Simulation summary

According to GGA-PBEsol, ordered AgIn0.5Ga0.5O2 (P-3m1) (remark: doubtful) has a hole conductivity effective mass (directional harmonic mean) of 1.253 m0.
In the lab, Ca3SnO (Pm-3m) shows a volume of 22.59 Å³/atom (diffraction). At the SevenNet-0 (machine-learned potential) level, cubic antiperovskite Ca3SnO shows a V/N of 22.7 Å^3/atom.
According to HSE06+D3, CH4 (I-43m) (at 0.5 GPa) has a computed minimum direct band gap of 9.591 eV.
According to GGA-PBEsol, As2 K1 Tl1 Zn2 (P-3m1) has a hole conductivity effective mass (directional harmonic mean) of 0.413 m0.
According to GGA-PBEsol, Nb1 O9 Sr4 Ta1 (P3c1) has a V/N of 15.1 Å^3/atom.
According to HSE06+D3(BJ), Hf2 S8 Ta1 Zr1 (P3m1) (at 8 GPa) has a DOS near EF (about ±0.4 eV) of 0.175 states/eV per atom.
According to r²SCAN, PdCo2Si4 (R-3m) has a DOS near EF (about ±0.2 eV) of 0.453 states/eV per atom.
According to SevenNet-l3i5 (machine-learned potential), Sr3PbH2 (Cmcm) (remark: doubtful: it relaxed to a cell whose proportions differ from the given one's by over 8%) has a V/N of 26.6 Å^3/atom.
According to GGA-PBEsol, elpasolite Cs2NaYbF6 (remark: 4f levels left out) has a VRH shear modulus G of 20.58 GPa, an aggregate Young's modulus Y (VRH) of 52.29 GPa, an elastic stiffness c11 of 64.00 GPa, an elastic stiffness c12 of 24.91 GPa and an elastic stiffness c44 of 21.30 GPa.
At the HSE level, CaBiAsO6 (P312) shows a computed minimum direct band gap of 3.552 eV and a hole conductivity effective mass (directional harmonic mean) of 4.647 m0.
According to DD-r²SCANH, C11H17NO3 (P1) has a computed bandgap energy of 7.75 eV.
At the r²SCAN+D3(BJ)-ATM level, Ca6Sc2O (Fm-3m) shows a DOS near EF (about ±0.2 eV) of 1.422 states/eV per atom.
At the PET-MAD-S 1.6 (machine-learned potential) level, N1 Sc1 Zr1 (P-6m2) shows a lowest optical phonon frequency at Γ (imaginary shown as negative) of 67.88 cm⁻¹.
At the HSEsol level, InGaAlTe4 (P-4) (P-4 order with 67% unlike pairs) shows a DOS near EF (about ±0.4 eV) of 0.271 states/eV per atom.
According to GGA-PBEsol, hexagonal Mn3Sn (P63/mmc) (at 2 GPa) has a DOS near EF (about ±0.2 eV) of 1.077 states/eV per atom, a degree of spin polarisation around EF of 27.33 %, a VRH shear modulus G of 79.57 GPa, an aggregate Young's modulus Y (VRH) of 208.2 GPa, an elastic stiffness c11 of 290.5 GPa and an elastic stiffness c12 of 139.2 GPa.
At the LDA level, C5FeO5 (C2/c) (+1% biaxial strain in the (001) plane) shows an electron band mass of 4.98 m0.
According to r²SCAN, F2 Mo1 O1 Tl1 (P4/mmm) has a DOS near EF (about ±0.2 eV) of 0.509 states/eV per atom and a degree of spin polarisation around EF of -49.67 %.
At the HSE level, Li10 P2 Se12 Si1 (P42mc) shows a computed bandgap energy of 2.45 eV.
At the PBEsol+DMFT level, Pd3InSn2 (P6/mmm) shows a largest screened d-shell local moment in the paramagnetic phase of 0.000 μB, a largest equal-time local magnetic moment of any d shell of 0.685 μB and an effective mass enhancement of 1.012.
According to MACE-MPA-0 (machine-learned potential), LaSeBr (Pnma) (remark: without LO-TO splitting) has a top zone-centre optical mode of 168 cm⁻¹.
At the LDA level, Ir1 Ni2 W1 (I4/mmm) (remark: doubtful: it includes the strain energy of another functional's geometry) shows a formation energy from the elements of -0.13 eV atom⁻¹.
At the r²SCAN-L level, Cd8SeS3Te4 (C2) (remark: doubtful: it includes the strain energy of another functional's geometry) shows a formation energy from the elements of -0.63 eV atom⁻¹.
At the r²SCAN level, Ir1 O6 Sr2 Ti1 (C2/m) shows a bulk modulus B0 of 194 GPa.
According to PBEsol+SOC, Ag8 Co1 (I4/mmm) (remark: not the ground state) has a DOS near EF (about ±0.2 eV) of 0.616 states/eV per atom, a maximum spin magnetic moment on a single atom of 1.678 μB and a max. abs. orbital moment on a single atom of 0.214 μB.
At the LDA (VWN) level, Hg2ZnS3 (P-3m1) shows a DOS near EF (about ±0.2 eV) of 0.420 states/eV per atom.
At the r²SCAN level, Cl6 Rb2 Te1 (Fm-3m) (fixed Rb2TeBr6 cell) shows a computed minimum direct band gap of 3.177 eV.
According to rSCAN, a two-dimensional structure of Mo1 Nb1 Te4 has a work function Φ of 5.11 eV.
According to TM, Al1 Y1 Zn2 (Cmcm) (remark: doubtful: it includes the strain energy of another functional's geometry) has a formation energy from the elements of -0.41 eV atom⁻¹.
At the r²SCAN level, Ga1 O3 Sc1 (Cmcm) (remark: doubtful: it includes the strain energy of another functional's geometry) shows a formation energy from the elements of -2.92 eV atom⁻¹.
At the r²SCAN level, Au1 C2 U1 (P4/nmm) shows a net spin moment of 0.59 μ_B/atom.
According to GGA-PBEsol, Ba1 Co2 Ge1 (P63/mmc) (at 1.5 GPa) has a ΔV/V of -3.594 %.
At the LDA level, As3 La2 Ni1 Rh4 (P-4m2) (remark: doubtful) shows a maximum spin magnetic moment on a single atom of 0.012 μB.